Calculated properties

Q: What does PET-OMAD-S+D3(BJ) (machine-learned potential) give for Al2As5GaIn2 (R3m)?
A: The heat of formation is -0.22 eV per atom.

Task: estimate the HSE06@PBE result for a V_Te^× center in ordered GaTe0.5Se0.5 (P-6m2) (simulation box of 32 atoms).
Answer: computed widest band gap in the vicinity of the Fermi level 0.492 eV and computed E_LUMO − E_HOMO 0.492 eV
In the lab, GaTe0.5Se0.5 (alloy, monoclinic, C2/m) shows a band gap of 1.8 eV (nanostructure, photoluminescence).

Q: What does GGA-PBE give for a Te_As center in ordered AlSb0.5As0.5 (P-4m2) (1-in-8 replacement)?
A: The lattice parameter along the a axis is 4.274 Å, the cell length c is 5.971 Å, the average distance from the dopant site to its 4 nearest neighbors is 2.781 Å and the relative change in volume per atom is 1.813 %.

Q: What does r2SCAN meta-GGA give for Al2B5InN8 (I-4m2)?
A: The lattice parameter along the a axis is 5.625 Å and the cell length c is 8.265 Å.

Q: What does PET-OMAD-S (machine-learned potential) give for a neutral In vacancy in Pd3AuInSn (P3m1) (36-atom cell, from the pure elements)?
A: The formation energy E_f is 1.74 eV.

Task: estimate the r2SCAN meta-GGA result for a Sn_Si center in Sb2SiZn (R3m) (1-in-13 replacement).
Answer: density of states within about 0.4 eV of the Fermi energy 0.182 states/eV per atom

Task: estimate the MS2 result for AlGaInS6Sc (R3).
Answer: computed widest band gap in the vicinity of the Fermi level 1.687 eV and computed E_LUMO − E_HOMO 1.687 eV

Task: estimate the r2SCAN meta-GGA result for ordered CdS0.5Se0.5 (P63mc).
Answer: average volume per atom 27.1 Å^3/atom

Task: estimate the DFT-LDA result for a Bi_Ag^× center in AgBiSeTe (R3m) (simulation box of 28 atoms).
Answer: computed E_LUMO − E_HOMO 0.000 eV

Q: What does GGA-PBE give for PbSSnTe (R3m)?
A: The lattice parameter along the a axis is 4.379 Å and the cell length c is 21.58 Å.

Q: What does GGA-PBEsol give for Zn substituting for Al (site 2 of 3) in Hf8Al3Ge (P422) (1 in 6)?
A: The lattice parameter along the a axis is 6.664 Å, the cell length c is 5.236 Å, the average distance from the dopant site to its 10 nearest neighbors is 2.782 Å and the relative change in volume per atom is -0.469 %.

Task: estimate the PET-OMat-S (machine-learned potential) result for a (001) slab of As2Zr (Pnma) (film thickness 13.5 Å).
Answer: surface energy per unit area 1.17 J m⁻²